| formula | symmetry | system | functional | remark | result | lab value |
|---|---|---|---|---|---|---|
| ordered Cs0.5Rb0.5F | P4/mmm | - | PBE | - | energy of mixing from CsF and RbF in the Fm-3m structure 15.26 meV/atom | - |
| tetragonal barium dioxide | I4/mmm | at 7.5 GPa | HSE06@PBE | - | theoretical smallest direct gap 3.856 eV | - |
| Ca3BN3 | P4/mmm | - | PBE | - | volume 14.9 Å³ per atom | volume 14.78 Å³/atom (diffraction) |
| WRuN | P4/nmm | - | PBEsol | - | density of states within about 0.2 eV of the Fermi level 0.680 states/eV per atom | - |
| hcp elemental cadmium | P63/mmc | at 2 GPa | r²SCAN | without LO-TO splitting | highest zone-center phonon 111 cm⁻¹ | - |
| half-Heusler LuPtSb | F-43m | - | PBEsol | without LO-TO splitting | highest zone-center phonon 148 cm⁻¹ | - |
| fcc gold | - | -1% biaxial strain in the (001) plane | PBE | - | resistivity times mean free path, ρλ (in the basal plane) 8.737 10⁻¹⁶ Ω m²; resistivity times mean free path, ρλ (along c) 8.636 10⁻¹⁶ Ω m²; mean in-plane stress, positive in tension -0.692 GPa | - |
| ZrScN2 | P4/mmm | - | PBEsol | - | density of states within about 0.4 eV of the Fermi level 0.213 states/eV per atom; shear modulus (Hill average) 178.8 GPa; Young's modulus (Hill average) 431.5 GPa; highest zone-centre vibration of the computed cell 509.5 cm⁻¹; Poisson's ratio (Hill average) 0.207; longitudinal speed of sound in a polycrystal 9.022 km/s | - |